DFT (r2SCAN) predicts that HfIr₂Si₂ (P4/nmm) has an atomic volume of 15.6 Å^3/atom.

DFT (r2SCAN) predicts that Ca₃Mg₂Ni₇ (R3̄m) has an atomic volume of 15.7 Å^3/atom.

DFT (r2SCAN) gives Y₂Pd₃ZnGe₄ (P4̄m2) an atomic volume of 18.2 Å^3/atom.

DFT (r2SCAN) predicts that CsCl-type NiGa has an atomic volume of 11.9 Å^3/atom. Experimentally, it has a volume of 12.02 Å³/atom (diffraction).

DFT (r2SCAN) gives Y2NiAg (P21/m) an atomic volume of 22.3 Å^3/atom.

r2SCAN+U gives K₂MgMnF₆ (P4/mmm) an atomic volume of 13.7 Å^3/atom.

DFT (r2SCAN) gives NaYb2F7 (Cmm2) an atomic volume of 16.9 Å^3/atom.

DFT (r2SCAN) gives Ba₃InSi (C2/m) an atomic volume of 41.2 Å^3/atom.

DFT (r2SCAN) gives Ti₂NbSb₂ (Cmc2₁) an atomic volume of 20.3 Å^3/atom.

r2SCAN+rVV10 gives CsHoS₂ (P6₃/mmc) an atomic volume of 28.1 Å^3/atom.

r2SCAN+rVV10 gives C₆H₆BrNO (P2₁/c) an atomic volume of 10.2 Å^3/atom. In the lab, C6H6BrNO (P21/c) shows a volume of 10.96 Å³/atom (294 K, diffraction).

r2SCAN+rVV10 predicts that C₁₅H₁₂CrN₂O₂S₂ (P1̄) has an atomic volume of 10.6 Å^3/atom.

r2SCAN+U+rVV10 predicts that TlFe₂I₈ (C2/m) has an atomic volume of 40.6 Å^3/atom.

DFT (r2SCAN) predicts that V4Ru5Ga (P4/mmm) has an atomic volume of 13.4 Å^3/atom.

DFT (r2SCAN) predicts that gadolinium tantalate (Cmc2₁) has an atomic volume of 13.2 Å^3/atom. In the lab, GdTaO4 (P2/c) shows a volume of 12.61 Å³/atom (diffraction).

DFT (r2SCAN) gives Hg3(AsO4)2 (P21/c) an atomic volume of 14.8 Å^3/atom. Experiment gives Hg3(AsO4)2 (P21/c) a volume of 14.58 Å³/atom (298 K, diffraction).

DFT (r2SCAN) predicts that Y₇Fe₄C₉ (C2/m) has an atomic volume of 14.9 Å^3/atom.

DFT (r2SCAN) gives ScHfCo₄ (F4̄3m) an atomic volume of 13.6 Å^3/atom.

DFT (r2SCAN) gives Zr₈Zn (I4/mmm) an atomic volume of 22.2 Å^3/atom.

DFT (r2SCAN) gives YZnNpO₆ (P3̄1c) an atomic volume of 13.3 Å^3/atom.

r2SCAN+rVV10 gives Sr₂SnSb₄ (P4̄m2) an atomic volume of 32.4 Å^3/atom.

DFT (r2SCAN) predicts that WRh4Ir2Pt2 (C2/m) has an atomic volume of 14.4 Å^3/atom.

DFT (r2SCAN) gives TaPd₂Au₆ (C2/m) an atomic volume of 16.9 Å^3/atom.

DFT (r2SCAN) gives LaRuGa₃ (Pm3̄m) an atomic volume of 21.2 Å^3/atom.

DFT (r2SCAN) gives Sc₄Rh₂Zn (R3̄m) an atomic volume of 19.0 Å^3/atom.

DFT (r2SCAN) gives La₂Y₃ (Pnma) an atomic volume of 35.5 Å^3/atom.

DFT (r2SCAN) predicts that Ba6PdAg2 (P21/c) has an atomic volume of 45.9 Å^3/atom.

DFT (r2SCAN) predicts that Ru₅PtGa₆ (Immm) has an atomic volume of 13.6 Å^3/atom.

DFT (r2SCAN) gives BaMgAgGe₂ (I4̄m2) an atomic volume of 23.6 Å^3/atom.

DFT (r2SCAN) predicts that Y2NiRuAl4 (Amm2) has an atomic volume of 18.3 Å^3/atom.

r2SCAN+rVV10 gives LiPb₂NpTe₄ (P2/m) an atomic volume of 32.3 Å^3/atom.

DFT (r2SCAN) gives GdAuO3 (Pbcm) an atomic volume of 13.8 Å^3/atom.